First-principles data

Task: estimate the SevenNet-0 (machine-learned potential) result for Co2Fe2NiPt (P4mm, #99).
Answer: softest optical mode frequency at q = 0 (negative if unstable) 78.76 cm^-1

Q: What does MACE-MPA-0 (machine-learned potential) give for SrPbZrSnO6 (I-4)?
A: The atomic volume is 14.2 Å³/atom.

Q: What does DFT-LDA give for Si2GeSn (P-4m2) (+2% biaxial strain in the (001) plane, other dimensions held)?
A: The softest optical mode frequency at q = 0 (negative if unstable) is 77.72 cm^-1.

Task: estimate the PBE+D3(BJ) result for ceria (CeO2) (Fm-3m, #225).
Answer: theoretical minimum direct energy gap 2.161 eV
As measured, it has a smallest direct gap of 3.37 eV (fluorite, powder, diffuse reflectance).

Task: estimate the PBE+D3(BJ) result for Mo3S5TaTe3 (Pm, #6) (+2.4% uniaxial strain along [100], other dimensions held).
Answer: theoretical band gap 0.00 eV

Q: What does GGA-PBE give for VPt2Si3 (Pmc21)?
A: The highest spin moment of any atom is 0.000 μB.

Q: What does DFT-LDA give for rock-salt ZrC (Fm-3m)?
A: The mean density of states in a window of roughly ±0.2 eV centred on EF is 0.156 states/eV per atom, the mean carrier speed at the Fermi energy is 5.519 10⁵ m/s, the shear modulus (VRH average) is 179.6 GPa, the polycrystalline Young's modulus (Hill) is 436.0 GPa, the second-order elastic constant C11 is 531.9 GPa and the second-order elastic constant C12 is 115.1 GPa.
In the lab, it shows a shear modulus of 172 GPa (single crystal, 298 K, carbon-deficient, C/Zr 0.89-0.94), a Young's modulus of 414 GPa (cubic), a C11 of 472 GPa (rock salt, single crystal) and a C12 of 98.7 GPa (cubic, single crystal, 298 K).

Q: What does AM05 give for ordered Hf0.5Zr0.5O2 (Pc, #7) (-2% uniaxial strain along [010])?
A: The elastic strain energy is 4.403 meV per atom and the σ (uniaxial, tension positive) is -6.046 GPa.

Task: estimate the GGA-PBEsol result for ordered Ta0.5Nb0.5GeSi (Cm, #8).
Answer: E_f -0.42 eV/atom

Q: What does GGA-PBE give for Co2Pt3PdNi2 (Pmm2) (-3% biaxial strain in the (100) plane, other dimensions held)?
A: The mean density of states in a window of roughly ±0.2 eV centred on EF is 1.349 states/eV per atom, the spin polarization around the Fermi energy is -62.89 %, the highest spin moment of any atom is 1.872 μB, the elastic strain energy is 37.92 meV per atom and the mean in-plane stress σ∥ (positive = tensile) is -16.29 GPa.

Task: estimate the MACE-MPA-0 (machine-learned potential) result for FeMn2Ni (P4/mmm, #123) (-1.5% uniaxial strain along [110]).
Answer: atomic volume 12.0 Å³/atom

Q: What does GGA-PBEsol give for Hf3N2 (R3m)?
A: The mean density of states in a window of roughly ±0.2 eV centred on EF is 0.598 states/eV per atom.